We ran MACE-MPA-0+D3(BJ) (machine-learned potential) on SnGeTiO$_{6}$ (P312, no. 149) and found that its shear modulus (Hill average) is 102.5 GPa, its Young's modulus (Hill average) is 261.4 GPa, its elastic constant C11 is 350.9 GPa, its elastic constant C12 is 139.2 GPa, its elastic constant C13 is 131.5 GPa and its elastic constant C33 is 258.5 GPa. When CsKCdS$_{2}$ (P3m1, no. 156) is calculated with r2SCAN meta-GGA, the computed smallest direct gap is 1.244 eV. When InAl$_{4}$Sb$_{5}$ (Imm2, no. 44) (-1.5% (001) biaxial strain) is calculated with DFT (PBEsol) (remark: doubtful), the mean electronic relative permittivity is 12.65 and the long-wavelength refractive index (mean over directions) is 3.557. We ran r2SCAN meta-GGA on BaMn2Bi2 (I4/mmm) (at 0.5 GPa) and found that its volume is 29.6 Å³/atom. We ran PBEsol+DMFT on ScTiMn$_{4}$ (F$\bar{4}$3m, no. 216) (-3% biaxial (111) strain at constant perpendicular cell length) and found that its largest lasting moment of a d shell in the paramagnet is 0.539 μB, its largest instantaneous moment of a d shell is 2.047 μB and its mass enhancement of the quasiparticles is 1.489. We ran r2SCAN meta-GGA on TlCuAgInCl$_{6}$ (R3, no. 146) and found that its highest zone-centre vibration of the computed cell is 274.2 cm⁻¹. When RhCuAl (P$\bar{3}$m1, no. 164) is calculated with DFT (PBEsol) (remark: without LO-TO splitting), the top optical phonon is 318 cm-1. Experimentally, HfSi2 (Cmcm) at ambient pressure has a volume of 16.23 Å³/atom (diffraction). We ran HSE06 hybrid DFT on C49 hafnium disilicide (pressurized to 16 GPa) and found that its volume is 14.7 Å³/atom. We ran PET-MAD-S 1.6 (machine-learned potential) on Cd$_{2}$YSi$_{2}$ (I4/mmm, no. 139) and found that its lowest optical phonon at the zone centre (negative if imaginary) is 74.96 cm⁻¹. When CaZn$_{3}$Se$_{4}$ (P$\bar{4}$3m, no. 215) is calculated with PET-MAD-S 1.6 (machine-learned potential), the mean lattice thermal conductivity at 300 K is 4.686 W/(m K) and the mean lattice thermal conductivity at 300 K with a single isotope of each element is 4.812 W/(m K). When BeCd2O3 (Imm2) (-0.8% biaxial strain in the (001) plane) is calculated with mBJ, the computed smallest direct gap is 2.190 eV. We ran DFT-LDA on Cs3Au2Br (Immm) and found that its volume is 42.0 Å³/atom. When AgIn2 (I4/mcm) is measured, a = 6.883, c = 5.615 Å (CuAl2 type). When φ-AgIn$_{2}$ is calculated with r2SCAN meta-GGA (remark: doubtful: the k-mesh, or the interpolation on it, may be too coarse), the lattice constant a is 6.853 Å, the lattice constant c is 5.735 Å, the shortest distance from Ag to its first shell of neighbours is 2.868 Å and the longest distance from Ag to its first shell of neighbours is 2.962 Å. We ran rSCAN on NiSn (P6$_{3}$/mmc, no. 194) (using the PtSn cell parameters) and found that its net moment is 0.00 μB/atom. When SnHgTeSe (Cm, no. 8) is calculated with mTASK, the mean electron mass is 0.33 m_e. When AuGeTe$_{4}$ (C2/m, no. 12) is calculated with MACE-MPA-0 (machine-learned potential), the shear modulus (Hill average) is 14.21 GPa, the Young's modulus (Hill average) is 36.31 GPa, the Poisson's ratio (Hill average) is 0.278, the longitudinal speed of sound in a polycrystal is 2.456 km/s, the transverse speed of sound in a polycrystal is 1.363 km/s and the elastic Debye temperature is 148.5 K. Experiment gives unstrained AlN (P63mc) a volume of 10.43 Å³/atom (diffraction). When aluminum nitride (F$\bar{4}$3m, no. 216) (+1% (001) biaxial strain) is calculated with DFT-LDA, the volume is 10.3 Å³/atom. When Sc$_{2}$Co$_{3}$Pt (R$\bar{3}$m, no. 166) is calculated with DFT (PBEsol), the energy of formation is -0.58 eV/atom. When Sc$_{3}$NiAl$_{4}$ (Im$\bar{3}$m, no. 229) is calculated with WC, the density of states within about 0.4 eV of the Fermi level is 0.684 states/eV per atom. We ran r2SCAN+D3(BJ)-ATM on In5GaAs3PSb2 (P1) (-1.2% biaxial strain in the (010) plane) and found that its computed smallest direct gap is 0.148 eV. In the lab, Cd0.5Zn0.5S0.5Se0.5 (wurtzite, P63mc) shows a band gap of 2.43 eV (film, 300 K, optical transmission). We ran HSE06 hybrid DFT on CdZnSSe (P$\bar{4}$m2, no. 115) and found that its computed band gap is 2.06 eV. When ScInN2 (P-3m1) is calculated with DFT (PBEsol), the mean electron mass is 0.38 m_e. When copper thiophosphate (P$\bar{4}$3m, no. 215) is calculated with PET-OMAD-S (machine-learned potential), the shear modulus (Hill average) is 33.52 GPa, the Young's modulus (Hill average) is 89.88 GPa, the elastic constant C11 is 121.2 GPa, the elastic constant C12 is 80.32 GPa, the elastic constant C44 is 46.73 GPa and the Poisson's ratio (Hill average) is 0.341. When TaRuCu$_{4}$ (F$\bar{4}$3m, no. 216) is calculated with MACE-MPA-0 (machine-learned potential), the shear modulus (Hill average) is 78.36 GPa, the Young's modulus (Hill average) is 208.4 GPa, the elastic constant C11 is 326.1 GPa, the elastic constant C12 is 143.5 GPa, the elastic constant C44 is 70.74 GPa and the Poisson's ratio (Hill average) is 0.330. When CaTi$_{2}$N$_{3}$ (Immm, no. 71) is calculated with TM, the computed band gap is 0.00 eV. When Mg$_{3}$Ca (P6$_{3}$/mmc, no. 194) is calculated with SCAN+rVV10, the density of states within about 0.2 eV of the Fermi level is 0.572 states/eV per atom. In the lab, CdS (F-43m) shows a volume of 24.81 Å³/atom (diffraction). We ran r2SCAN meta-GGA on zinc-blende CdS (F-43m) and found that its volume is 25.4 Å³/atom. We ran HSE06 hybrid DFT on Mg$_{2}$STe (R3m, no. 160) and found that its volume is 27.8 Å³/atom. When BaCuAs (P-6m2) is calculated with PET-OMat-S (machine-learned potential), the shear modulus (Hill average) is 30.42 GPa, the Young's modulus (Hill average) is 76.04 GPa, the elastic constant C11 is 103.4 GPa, the elastic constant C12 is 33.04 GPa, the elastic constant C13 is 24.48 GPa and the elastic constant C33 is 88.03 GPa. When ZrTa (P4/nmm, no. 129) (using the ZrMo cell parameters) is calculated with HSE06 hybrid DFT, the density of states within about 0.2 eV of the Fermi level is 0.921 states/eV per atom and the mean Fermi velocity is 4.745 10⁵ m/s. When MgZrIrTl (F-43m) is calculated with DFT-LDA (remark: doubtful), the static permittivity is 37.7. When barium hexafluorostannate (R$\bar{3}$m, no. 166) is calculated with DFT (PBEsol), the energy of formation is -3.09 eV/atom.